crystal  symmetry  functional  B0 [GPa]  measured
KInO2  P63/mmc  DFT (LDA)  107  -
Ti2SSeTe2  P3m1  rVV10  35  -
LaMnSi₃  I4mm  DFT (PBEsol)  114  -
YK₂BiSeS₃  Pm  PET-OMAD-S (machine-learned potential)  40  -
KLi₂SbSe₄  I4̄2m  DFT (PBEsol)  23  -
YCoSi  P4/nmm  DFT (PBEsol)  101  -
Li₂AlRhO₄  P2/m  DFT (PBEsol)  140  -
ordered Cd₀.₂₅Zn₀.₇₅Te₀.₅Se₀.₅  Pmm2  Stillinger-Weber (force field)  64  -
Sc₂Sn  P6₃/mmc  hybrid DFT (HSE06)  78  -
Sc4As3Se  Cmmm  DFT (PBEsol)  93  -
ordered Sb₂Te₂.₇₅S₀.₂₅  Pm  PET-OMat-S+D3(BJ) (machine-learned potential)  27  -
Pd₅Sn₇  I4mm  PET-OMat-S (machine-learned potential)  81  -
Pt₂RhCu₃  P4/mmm  DFT (PBEsol)  222  -
Mg₃Cd₂ZnSe₆  P4̄m2  DFT (PBEsol)  51  -
PbSi₃Ge₄  R3m  PET-MAD-S 1.6 (machine-learned potential)  65  -
La₂AuO₂  I4/mmm  DFT (PBEsol)  71  -
K2MgHfTe4  I-42m  DFT (PBEsol)  20  -
CaNi₂InZn₂  P3̄m1  vdW-DF2  53  -
Hg7S4Se3  R3m  PET-OMat-S (machine-learned potential)  44  -
CaMgSi  F4̄3m  PET-OMAD-S (machine-learned potential)  44  -
BiSbV₂O₈  P2  DFT (PBEsol)  17  -
ScAl₅N₆  P4̄m2  PET-MAD-S 1.6 (machine-learned potential)  185  -
Sr2AuBiO6  C2/m  DFT (PBEsol)  101  -
MgHgZn3Se5  R3m  MACE-MPA-0 (machine-learned potential)  50  -
Zr2CuB2  Cmmm  PET-OMAD-S (machine-learned potential)  152  -
Sr2NiCuAs2  P-6m2  SevenNet-l3i5 (machine-learned potential)  59  -
zircon-type LuPO4  I41/amd  DFT (r2SCAN)  164  bulk modulus 184 GPa (powder, high-pressure X-ray diffraction)
BaAg₂ZnSn  Imm2  DFT (PBEsol)  57  -
Ti4In3  P6/mmm  SevenNet-0 (machine-learned potential)  132  -
Sr₃Zn₄  Immm  PET-OMAD-S (machine-learned potential)  27  -
CuZn₂Al  Pmmn  DFT (PBEsol)  100  -
BaIn₂  P6₃/mmc  hybrid DFT (HSE06)  33  -